DFT results

compound, space group, system, method, remark, result, experimental value
Ni3Cd, I4/mmm, spins ferromagnetic, DFT-PBEsol, -, DOS within ~0.4 eV of E_F 1.311 states/eV per atom; spin polarisation of the electronic states near the Fermi level -33.95 %; max. atomic spin moment m_s 0.344 μ_B, -
C10H8Br2I2N2Pd, P-1, -, HISS+SOC, -, computed direct band gap 3.165 eV; hole effective mass (harmonic mean over directions) 2.925 m_e, -
Ru7Al, Fm-3m, [110]–[001] shear strain: +4.5%, DFT-PBEsol, -, computed bandgap energy 0.00 eV, -
HgI, I4/mmm, -3% biaxial strain in the (001) plane, G0W0+BSE, -, refractive index at λ = 589 nm from the Bethe–Salpeter equation 3.382, -
α-CF4, C2/c, under 0.5 GPa, HSE06+D3, doubtful: two programs disagree under rVV10, mean atomic volume 12.6 A^3/atom, CF4 (C2/c) at ambient pressure: volume = 13.32 Å³/atom (diffraction)
CoCrS2Br2, -, "2D form, uniaxial ε = -1% along the shortest lattice translation", MACE-MPA-0 (machine-learned potential), -, strain energy 0.697 meV/atom; 2D uniaxial stress σ (positive in tension) -0.857 N/m, -
MgZnW2O8, P2, -, CHGNet 0.3.0 (machine-learned potential), -, Hill shear modulus 37.60 GPa; isotropic Young's modulus in the Voigt–Reuss–Hill (VRH) scheme 101.4 GPa; Poisson's ratio from the Hill-averaged bulk and shear moduli 0.348; aggregate compressional wave velocity V_P 4.792 km s⁻¹; transverse wave speed c_T in a polycrystalline solid 2.313 km s⁻¹; Debye characteristic temperature from elastic data 342.6 K, -
CBrN, I4mm, -, DFT (LDA), -, computed direct band gap 4.853 eV, -
wurtzite MgSe, P63mc, -2.25% [11-20] uniaxial strain, TASK, -, hole effective mass (harmonic mean over directions) 0.867 m_e, -
SrOsFeO6, P-31m, -, DFT-PBEsol, not the ground state, ΔH_f -1.57 eV/atom, -
Fe3AlN4, R3m, biaxially strained by +1.2% in the (0001) plane, DFT-PBEsol, "doubtful: the run may have ended in a false, metastable or unconverged electronic or spin state", spin polarisation of the electronic states near the Fermi level -2.48 %, -
CsTlZn2P2, P-3m1, -, DFT-HSE06, -, computed bandgap energy 0.97 eV, -